DFT results

formula; symmetry; method; result; experimental value
TmFe₂Al₁₀; Cmcm; PBE; enthalpy of formation -0.35 eV atom⁻¹; -
BaFeF₅; P2₁2₁2₁; PBE+U; average volume per atom 15.5 Å³ per atom; BaFeF5 (P21/c): volume 15.30 Å³/atom (diffraction)